Computed values

Formula	Symmetry	System	Functional	Calculated smallest direct gap [eV]	experimental value
monoclinic HfPtS4 (hafnium platinum sulfide)	P2/m	ε_biax = -0.75% in the (100) plane	HSE03	1.648	-
h-BN	P63/mmc	-1.2% biaxial strain in the (0001) plane	HSE06@PBE	4.942	BN (hexagonal (layered), P63/mmc): smallest direct gap 6.42 eV (film, 300 K, photocurrent excitation spectroscopy)
orthorhombic sodium metaniobate	Amm2	-	GW (G0W0 from PBEsol)	4.588	NaNbO3 (Pbcm): smallest direct gap 4.45 eV (295 K, spectroscopic ellipsometry)
monoclinic Mg6GeZnSe8	C2/m	-	DFT (LDA)	1.295	-